Calculated properties

HSE gives Ta$_2$H (space group I4$_1$/amd, #141) a formation energy of -0.16 eV/atom. In the lab, Ta2H (phase not stated) shows a formation enthalpy of -32.6 kJ/mol (single crystal, 298 K).

vdW-DF-cx predicts that TaMoSi$_2$P$_2$ (space group P4mm, #99) (remark: doubtful: it includes the strain energy of another functional's geometry) has a formation energy of -0.54 eV/atom.

r²SCAN predicts that Ag$_2$CdSiS$_3$Te (space group Cm, #8) (remark: without LO-TO splitting) has a highest zone-center phonon frequency of 499 cm-1.

r²SCAN predicts that Sn$_3$GeO$_8$ (space group C2/m, #12) has a lowest optical phonon at the zone centre (negative if imaginary) of 124.6 cm⁻¹, a mean lattice thermal conductivity at 300 K of 26.60 W/(m K) and a mean lattice thermal conductivity at 300 K with a single isotope of each element of 27.66 W/(m K).

TM gives Ni$_6$SiAs (space group P4/mmm, #123) a volume of 10.7 Å³/atom.

r²SCAN predicts that Zr$_2$VFe$_3$ (space group R$\bar{3}$m, #166) (P = 8 GPa) (remark: doubtful) has a lattice constant a of 5.002 Å, a lattice constant c of 12.03 Å, a density of 7.663 g/cm³, a mean distance to the nearest neighbour of 2.613 Å, a shortest distance from Fe to its first shell of neighbours of 2.471 Å and a longest distance from Fe to its first shell of neighbours of 2.915 Å.

HISS predicts that bcc SF$_6$ has a calculated smallest direct gap of 10.76 eV.

SevenNet-l3i5 (machine-learned potential) gives MoAu$_2$Cu (space group P4mm, #99) a bulk modulus of 153 GPa.

GGA-PBEsol predicts that CdZrSeO$_6$ (space group P312, #149) has a shear modulus (Hill average) of 40.77 GPa, a Young's modulus (Hill average) of 109.9 GPa, an elastic constant C11 of 251.7 GPa, an elastic constant C12 of 148.8 GPa and an elastic constant C13 of 65.15 GPa.

AM05 gives TiCuAl$_2$ (space group P4mm, #99) a formation energy of -0.21 eV/atom.

PET-OMAD-S (machine-learned potential) predicts that B1 NaBr has a longitudinal speed of sound in a polycrystal of 3.369 km/s, a transverse speed of sound in a polycrystal of 1.940 km/s and an elastic Debye temperature of 216.2 K. When NaBr (Fm-3m) is measured, the longitudinal speed of sound is 3.33 km/s (rock salt, 300 K, Hill average of single-crystal elastic constants, ultrasonic pulse), the transverse speed of sound is 1.885 km/s (298 K) and the Debye temperature is 225 K (cubic, single crystal).

SevenNet-l3i5 (machine-learned potential) predicts that Lu3RhNi2 (space group P4/mmm) has a lowest optical phonon at the zone centre (negative if imaginary) of 41.52 cm⁻¹.

GGA-PBEsol predicts that LiYOS (space group P4/nmm) has a lowest optical phonon at the zone centre (negative if imaginary) of 71.57 cm⁻¹, a mean electronic relative permittivity of 5.205, a mean lattice thermal conductivity at 300 K of 9.849 W/(m K), a lattice thermal conductivity across the c axis at 300 K of 12.86 W/(m K), a mean lattice thermal conductivity at 300 K with a single isotope of each element of 10.10 W/(m K) and a long-wavelength refractive index (mean over directions) of 2.281.

r²SCAN+D3(BJ)-ATM predicts that BaTiAs$_2$O$_8$ (space group C2/m, #12) has a lowest optical phonon at the zone centre (negative if imaginary) of 55.80 cm⁻¹, a mean electronic relative permittivity of 3.540 and a long-wavelength refractive index (mean over directions) of 1.881.

mBEEF predicts that TaNb$_5$C$_3$ (space group Cm, #8) has a density of states within about 0.4 eV of the Fermi level of 0.435 states/eV per atom and an energy of mixing from Nb2C and Ta2C in the P-31m structure of -1.430 meV/atom.

r²SCAN predicts that HfZr$_2$NiRu$_2$ (space group I4mm, #107) has a formation energy of -0.60 eV/atom.

r²SCAN predicts that Sr$_2$GaSn (space group Amm2, #38) has a lattice constant a of 4.501 Å, a lattice constant b of 4.861 Å, a lattice constant c of 12.08 Å, a density of 4.569 g/cm³ and a mean distance to the nearest neighbour of 3.116 Å.

LDA predicts that MgHf$_2$ (space group C2/m, #12) has a density of states within about 0.4 eV of the Fermi level of 0.690 states/eV per atom.

PBEsol+SOC gives ScPt$_2$In (space group P4/mmm, #123) a volume of 17.3 Å³/atom.

HSE predicts that Mg$_3$ZnCd (space group Imm2, #44) (P = 2 GPa) has a volume of 20.5 Å³/atom.

r²SCAN predicts that In$_2$SbGaAlAs$_5$ (space group Cm, #8) (uniaxial [001] strain of +1.5%) has a longest distance from Al to its first shell of neighbours of 2.518 Å and a mean transverse strain of -0.550 %.

HSE gives MgCd4Se2Te3 (space group R3m) (at 2 GPa) a calculated band gap of 1.28 eV.

r²SCAN+D3(BJ) gives W4C3 (space group I4/mmm) a volume of 11.2 Å³/atom.

TASK predicts that Pb$_3$ZnSeTe$_3$ (space group Amm2, #38) has a calculated band gap of 1.62 eV.

SevenNet-l3i5 (machine-learned potential) gives Al2SeSTe (space group Cc) a lowest optical phonon at the zone centre (negative if imaginary) of 41.14 cm⁻¹.

r²SCAN gives Ga$_4$Al$_2$N$_4$SbP (space group Cm, #8) a shortest distance from N to its first shell of neighbours of 1.904 Å and a longest distance from N to its first shell of neighbours of 2.074 Å.

vdW-DF3-opt1 predicts that Au$_2$SnS$_3$ (space group Cc, #9) has a volume of 22.8 Å³/atom.

mBEEF predicts that ZnO (space group F-43m) has a volume of 12.1 Å³/atom. In the lab, ZnO (P63mc) shows a volume of 11.90 Å³/atom (293 K, diffraction).

PET-MAD-S 1.6 (machine-learned potential) gives Sr$_2$SH$_2$ (space group I4/mmm, #139) a formation energy of -1.31 eV/atom.

r²SCAN predicts that La$_2$InGaO$_6$ (space group R$\bar{3}$, #148) has a calculated smallest direct gap of 4.107 eV.

r²SCAN gives GeSi$_3$ (space group R3m, #160) (+1.6% (0001) biaxial strain, out-of-plane dimension fixed) an energy relative to the unstrained cell of 7.390 meV/atom and a mean in-plane stress, positive in tension of 3.530 GPa.

CAM-B3LYP gives InGaSSe (space group P3m1, #156) (+1.5% (0001) biaxial strain, out-of-plane dimension fixed) a calculated band gap of 3.58 eV.